At the vdW-DF-cx level, MnV3Se8 [P-3m1] (remark: doubtful: it includes the strain energy of another functional's geometry) shows a mixing energy relative to MnSe2 and VSe2 in the P-3m1 structure of 18.30 meV per atom. At the hybrid DFT (HSE06) level, monoclinic Ag3Co3Se5S [Cm] shows an average volume per atom of 19.6 Å³ per atom. According to HSE12s, ScIn2Al [P4/mmm] (on the lattice of YIn2Al) (remark: without LO-TO splitting) has a maximum zone-center phonon frequency (no LO-TO splitting) of 207 cm^-1. At the DFT (r2SCAN) level, orthorhombic ordered Sn0.6Si0.4 [Imm2] (-0.5% strain applied along the [010] axis) shows a density of states N(E) averaged over approximately EF ± 0.2 eV of 0.039 states/eV per atom, an E(ε) − E(0) of 0.225 meV per atom and a longitudinal stress in uniaxial tension (+) or compression (−) of -0.486 GPa. At the rSCAN level, cubic TaMoW2 [Fm-3m] shows an average electron speed at the Fermi level of 8.032 10⁵ m/s. According to DFT-PBEsol, rock-salt columbium carbide [Fm-3m] has an average volume per atom of 11.0 Å³ per atom. Experimentally, it has a volume of 11.16 Å³/atom (diffraction). According to HSE03, trigonal Rb2YScS4 [P-3m1] (in the unit cell of Cs2YScS4) has a computed direct band gap of 3.345 eV. According to DFT (r2SCAN), orthorhombic VSiC2 [Pmn21] (in the unit cell of WSiC2) has an average nearest-neighbor distance of 1.925 Å and a mean distance between the vanadium site and the 4 closest atoms of 2.010 Å. At the hybrid DFT (HSE06) level, hexagonal Ti4C2GeSn [P-6m2] shows a computed band gap of 0.00 eV. According to rVV10, Zr3S4Se2 [Cm] has a formation energy of -1.57 eV atom⁻¹. At the PBEsol+DMFT level, δ′-niobium(III) nitride [P63/mmc] shows a maximum PM-phase persistent d-shell moment of 0.035 μB, a maximum instantaneous local moment of a d shell of 1.565 μB and a QP mass enhancement of 1.074. At the r2SCAN+SOC level, monoclinic SnGe6C [Cm] shows a formation energy of 0.31 eV atom⁻¹. According to rev-vdW-DF2, fluorite-type platinum dialuminide (+2.4% strain applied along the [111] axis) has an average volume per atom of 17.6 Å³ per atom. Experiment gives unstrained PtAl2 (Fm-3m) a volume of 17.20 Å³/atom (diffraction). According to DFT (r2SCAN), PtSe [R3m] has a calculated density of 11.82 g/cc, an average nearest-neighbor distance of 2.475 Å, an a of 10.58 Å, a lattice parameter c of 3.572 Å and a mean distance between the selenium site and the 5 closest atoms of 2.576 Å. At the DFT (r2SCAN) level, tetragonal BiAg2GaS4 [I-4] (remark: without LO-TO splitting) shows a maximum zone-center phonon frequency (no LO-TO splitting) of 330 cm^-1. At the DFT-PBEsol level, cubic ZrCuPdAl [F-43m] shows a bulk elastic modulus of 154 GPa. According to vdW-DF3-opt1, orthorhombic Mg3HfZr2Ir3Al3 [Imm2] has an average volume per atom of 16.4 Å³ per atom. According to PET-OMat-S (machine-learned potential), NaAgMgSiTe4 [I-4] has a lowest zone-centre optic mode frequency (negative when imaginary) of 23.21 cm^-1. At the HISS level, Y2Sc2Si2N [I4/mmm] (on the lattice of Y2Sc2Ge2N) shows a computed band gap of 0.00 eV. According to hybrid DFT (HSE06), tetragonal YZnSn2 [P4/nmm] (remark: without LO-TO splitting) has a maximum zone-center phonon frequency (no LO-TO splitting) of 182 cm^-1. According to DFT (r2SCAN), rhombohedral NiPt [R-3m] (in the unit cell of RuPt) has a computed band gap of 0.00 eV. Experiment gives unstrained Pt0.5Ni0.5 (alloy, disordered fcc, Fm-3m) a band gap of 0 eV (a metal, no gap). At the sX-LDA level, cubic BaFeO3 (P = 6 GPa) shows a maximum site-projected spin moment of 4.406 μB. According to revTPSS, hexagonal Ta2SiC [P63/mmc] has a computed band gap of 0.00 eV. According to DFT-PBEsol, tetragonal Fr2WOCl5 [I4mm] (biaxially strained by +1% in the (001) plane) (remark: doubtful: the average over energy may be far from the value at the Fermi level itself, and can even change the other way) has a density of states N(E) averaged over approximately EF ± 0.2 eV of 0.499 states/eV per atom.